Calculated properties

1. CoAg (P4/mmm): PET-OMat-S (machine-learned potential) mean atomic volume 14.5 Å³ per atom
2. wurtzite SiGe (P63mc), -1.2% uniaxial strain along [0001]: DFT (LDA) mean atomic volume 20.4 Å³ per atom
3. PtHg (P4/mmm): DFT-r2SCAN mean atomic volume 17.8 Å³ per atom [experiment: volume 16.88 Å³/atom (diffraction)]
4. PbSb2O6-type SrSb2O6 (P-31m), +1.5% biaxial strain in the (0001) plane: DFT-PBE mean atomic volume 15.3 Å³ per atom [experiment: unstrained SrSb2O6 (P-31m): volume 14.35 Å³/atom (294 K, diffraction)]
5. hcp Ir (P63/mmc): DFT-PBEsol mean atomic volume 14.1 Å³ per atom [experiment: Ir (Fm-3m): volume 14.15 Å³/atom (diffraction)]
6. TiCSi2O8 (C2): DFT-r2SCAN mean atomic volume 12.0 Å³ per atom
7. L12 Pt3Ag (Pm-3m): rVV10 mean atomic volume 16.4 Å³ per atom [experiment: volume 14.83 Å³/atom (diffraction)]
8. α-TeO2 (P4_12_12): AM05 mean atomic volume 15.0 Å³ per atom [experiment: volume 14.70 Å³/atom (diffraction)]
9. Ni2Al (P-3m1), +1% biaxial strain in the (11-20) plane: PET-OMAD-S (machine-learned potential) mean atomic volume 11.3 Å³ per atom
10. ZB InP, -4.5% biaxial strain in the (001) plane: DFT-PBE mean atomic volume 25.2 Å³ per atom [experiment: unstrained InP (F-43m): volume 25.27 Å³/atom (diffraction)]
11. MoSTe (R3m), -0.8% biaxial strain in the (0001) plane: PET-MAD-S 1.6+D3(BJ) (machine-learned potential) mean atomic volume 20.8 Å³ per atom
12. PbGe2C (P3m1), at 1.5 GPa: DFT (LDA) mean atomic volume 18.2 Å³ per atom
13. ordered Hg0.5Mg0.5S (P6_3mc): DFT-PBEsol mean atomic volume 24.0 Å³ per atom
14. CSi7 (R3): GFN1-xTB (tight binding) mean atomic volume 17.3 Å³ per atom
15. GaSc2Al3N6 (Amm2): DFT-PBEsol mean atomic volume 9.6 Å³ per atom
16. TaWCo6 (P4/mmm), -2.4% uniaxial strain along [110]: PET-OMat-S (machine-learned potential) mean atomic volume 11.7 Å³ per atom
17. BiAlO3 (P4mm), at 2 GPa: rev-vdW-DF2 mean atomic volume 11.6 Å³ per atom
18. TiWCo4 (R-3m): DFT-PBEsol mean atomic volume 11.7 Å³ per atom
19. Ag (R-3m): PET-OMAD-S (machine-learned potential) mean atomic volume 16.6 Å³ per atom [experiment: Ag (Fm-3m): volume 16.87 Å³/atom (diffraction)]
20. ZnSnN2 (P-6m2): PBE+D3(BJ) mean atomic volume 14.9 Å³ per atom
21. Ag3Cu9Sn4 (Pm), +1.5% uniaxial strain along [001]: SevenNet-l3i5 (machine-learned potential) mean atomic volume 15.8 Å³ per atom
22. GaAl2Sb2As (Cm): DFT-PBEsol mean atomic volume 26.8 Å³ per atom
23. Cu3CTe (Pmmm): DFT (LDA) mean atomic volume 14.5 Å³ per atom
24. alpha-cristobalite SiO2 (P4_32_12), at 2.5 GPa: PET-MAD-S 1.6 (machine-learned potential) mean atomic volume 12.6 Å³ per atom [experiment: SiO2 (P41212) at ambient pressure: volume 14.27 Å³/atom (296 K, diffraction)]
25. NiCu7In4 (P-3m1), at 12 GPa: DFT-PBEsol mean atomic volume 13.3 Å³ per atom
26. rutile GeO2 (P42/mnm), +0.8% biaxial strain in the (001) plane: DFT-r2SCAN mean atomic volume 9.4 Å³ per atom [experiment: unstrained GeO2 (P42/mnm): volume 9.22 Å³/atom (diffraction)]
27. MnZn (Pm-3m), +1% biaxial strain in the (110) plane: WC mean atomic volume 12.9 Å³ per atom [experiment: unstrained MnZn (Pm-3m): volume 14.47 Å³/atom (diffraction)]
28. ordered Zr0.25Ti0.75O2 (Cmmm), -0.8% biaxial strain in the (010) plane: rigid-ion Morse (force field) mean atomic volume 10.9 Å³ per atom
29. Pt3Zn3Sn2 (Pmm2), +2% biaxial strain in the (010) plane: DFT-PBEsol mean atomic volume 17.1 Å³ per atom
30. 3C-SiC (F-43m), -2.4% uniaxial strain along [001]: RPBE mean atomic volume 10.5 Å³ per atom [experiment: unstrained SiC (F-43m): volume 10.35 Å³/atom (diffraction)]
31. CdZn2Te3 (C2221), +2.25% biaxial strain in the (100) plane: revPBE+D3 mean atomic volume 31.4 Å³ per atom
32. Mg4Zn3O7 (R3m), at 4 GPa: DFT-PBE mean atomic volume 9.6 Å³ per atom